ordered In₀.₅Al₀.₅N in P6̄m2 was studied in r²SCAN, where its lattice constant a equals 3.557 angstrom, its lattice parameter c equals 4.603 angstrom, its density equals 5.589 g/cm3, its average nearest-neighbour interatomic distance equals 2.054 angstrom and its smallest separation between any indium atom and another atom equals 2.054 angstrom.
Within HSE06@PBE, Li2 O7 W2 in P1̄ (-1% biaxial strain parallel to (001)) is found to have a calculated energy band gap of 5.34 eV. Experiment gives unstrained Li2 O7 W2 (P-1) an optical gap of 4.03 eV (powder, absorption onset in UV-Vis diffuse reflectance).
TaNbCN in P4/mmm (+1.5% uniaxial strain along [001]) was studied in GGA-PBEsol, where its DOS within ~0.2 eV of E_F equals 0.403 states/eV per atom and its mean magnitude of the group velocity on the Fermi surface equals 8.145 10⁵ m/s.
Al4 Bi1 P2 Sb1 in Pmm2 (under uniaxial strain of -2.4% in the [010] direction) was studied in PBE+D3(BJ), where its strain-induced change in total energy equals 4.515 meV atom⁻¹ and its applied uniaxial stress (σ > 0 for tension) equals -2.423 GPa.
β-Sn3N4 in P63/m was studied in MACE-MPA-0 (machine-learned potential), where its elastic constant C44 equals 27.90 GPa, its Poisson's ratio from the Hill-averaged bulk and shear moduli equals 0.370, its theoretical Vickers hardness (H_v, empirical model) equals 5.525 GPa, its v_L (polycrystal) equals 5.560 km/s, its isotropic aggregate V_S equals 2.528 km/s and its Debye temperature (elastic) equals 329.5 K. Measurements on Sn3N4 (γ, spinel, Fd-3m) find a Vickers hardness of 11 GPa.
Within GGA-PBE, double perovskite Cs₂AgInBr₆ in Fm3̄m (under an applied pressure of 1.5 GPa) is found to have a calculated energy band gap of 0.18 eV. As measured, Cs2AgInBr6 (Fm-3m) at ambient pressure has an optical gap of 2.36 eV (powder, diffuse reflectance).
orthorhombic perovskite SrZrO₃ in Pnma (under uniaxial strain of -1% in the [010] direction) was studied in DFT-LDA, where its electron effective mass m* equals 0.65 m_0.
Within r²SCAN+SOC, Bi1 Cl1 Te1 in P6₃mc (under uniaxial strain of +0.75% in the [0001] direction) is found to have a hole conductivity effective mass (directional harmonic mean) of 0.461 m_0.
ordered W₀.₇₅Mo₀.₂₅O₃ in Cm (under an applied pressure of 5 GPa) was studied in HSE06@PBE, where its calculated minimum direct band gap equals 2.750 eV.
Co3 Ge2 Si1 Ti3 in P6̄ was studied in SevenNet-0 (machine-learned potential), where its shear modulus (VRH average) equals 49.05 GPa, its modulus of elasticity (Hill average) equals 134.2 GPa, its elastic constant C11 equals 215.3 GPa, its elastic constant C12 equals 130.2 GPa, its elastic constant C13 equals 152.2 GPa and its elastic constant C33 equals 241.7 GPa.
Within PET-OMAD-S+D3(BJ) (machine-learned potential), Ca4SbI5 in I4/mmm is found to have a lowest zone-centre optic mode frequency (negative when imaginary) of 25.78 cm^-1.
Within GGA-PBE, Co3 Pt1 Si4 in R3 (under uniaxial strain of -1% in the [0001] direction) is found to have a volume per atom of 11.8 Å³/atom.
Na1 Ni1 O2 in P2₁/c (+2% biaxial strain parallel to (001)) was studied in GGA-PBEsol (remark: doubtful), where its DOS within ~0.2 eV of E_F equals 0.184 states/eV per atom and its spin polarisation in the vicinity of the Fermi level equals 92.78 %.
As4 Cr3 Mn1 in P2/m was studied in GGA-PBEsol, where its mean Mn-site bond distance (CN = 8) equals 2.536 angstrom.
Ru2 Si5 in P4/mmm (using the Fe₂Si₅ cell parameters) was studied in GGA-PBE, where its average nearest-neighbour interatomic distance equals 2.298 angstrom and its average distance from the Ru site to its first coordination shell equals 2.477 angstrom.
Within PET-OMat-S (machine-learned potential), S1 Se5 Sn5 Zn1 in Pm is found to have a volume per atom of 29.5 Å³/atom.
Within PET-MAD-S 1.6+D3(BJ) (machine-learned potential), Hf1 O6 Si2 in C222 is found to have a lowest zone-centre optic mode frequency (negative when imaginary) of -95.80 cm^-1.
Within GGA-PBEsol, Ge1 Hf3 O8 in P4̄m2 (remark: doubtful) is found to have an average nearest-neighbour interatomic distance of 1.998 angstrom.
Within WC, Co1 Si1 in F4̄3m (remark: doubtful: it includes the strain energy of another functional's geometry) is found to have a ΔE_f of 0.37 eV per atom. In experiments on Co1 Si1 (P213), the formation enthalpy is -100 kJ/mol (298 K).
Ba2BiNbO6 in Pmm2 was studied in MACE-MPA-0 (machine-learned potential), where its ΔE_f equals -2.51 eV per atom.
Within WC, ordered InSe₀.₂₅S₀.₇₅ in Pm (remark: doubtful: the k-points may have missed a band edge, or a crossing of bands) is found to have an electron effective mass m* of 0.31 m_0.
Ni2 Pd1 in I4/mmm was studied in EAM (force field), where its compression modulus equals 151 GPa.
Within GFN1-xTB (tight binding), Ge in Ia-3 (+3% biaxial strain in the (110) plane) is found to have a DOS within ~0.2 eV of E_F of 0.196 states/eV per atom, a strain-induced change in total energy of 13.84 meV atom⁻¹ and a direction-averaged in-plane stress σ_ip (positive for tension) of 3.013 GPa.
HfMn3Fe3SiGe5 in P2 (-1.6% biaxial strain in the (100) plane) was studied in r²SCAN, where its DOS within ~0.4 eV of E_F equals 0.491 states/eV per atom, its spin polarisation in the vicinity of the Fermi level equals -1.56 % and its maximum spin magnetic moment on a single atom equals 2.538 μB.